DFT results

Formula	Space group	Method	Remark	ΔE_f [eV atom⁻¹]	measured
Tb2NiO4	Cmce	PBE+U	-	-3.1	-
ordered Hf0.5Zr0.5Si1.5Ge0.5	Cm, No. 8	optB88-vdW	doubtful: it includes the strain energy of another functional's geometry	-0.5	-
Ru2PtNiAl4	P4/mmm, No. 123	DFT-PBEsol	-	-0.8	-
Al2PAs	P-4m2	PET-OMat-S (machine-learned potential)	-	-0.5	-
ordered W0.5Mo0.5O3	Cmm2, No. 35	DFT (r2SCAN)	-	-2.2	-
Na3CuI4	P-43m, No. 215	DFT-PBEsol	doubtful: it includes the strain energy of another functional's geometry	-1.0	-
Pb2OF5	C2/m, No. 12	DFT-PBE	doubtful: it includes the strain energy of another functional's geometry	-1.8	-
Al4N3As	P3m1, No. 156	DFT-PBEsol	-	-1.0	-
MoZr5N6	P-6m2, No. 187	DFT-PBEsol	-	-1.6	-
VTiSi	F-43m, No. 216	DFT-PBE	-	0.4	-
Sn3SiC2	P3m1	rev-vdW-DF2	-	0.5	-
Bi2SeTe2	R3m	PET-OMat-S (machine-learned potential)	doubtful: it includes the strain energy of another functional's geometry	-0.3	Bi2SeTe2 (R-3m): formation enthalpy -101.6 kJ/mol (powder, 298 K, EMF of concentration cells)
rock-salt BAs	-	DFT-PBE	-	0.9	-
CsCl-type AgMg	-	DFT-PBE	-	-0.3	formation enthalpy -9.2 kcal/mol (298 K)
Fe2Co2Ni	I4mm, No. 107	rSCAN	doubtful: it includes the strain energy of another functional's geometry	0.1	-
ordered Sr0.5Ca0.5Cd2Sb2	C2/m, No. 12	DFT (r2SCAN)	-	-0.6	-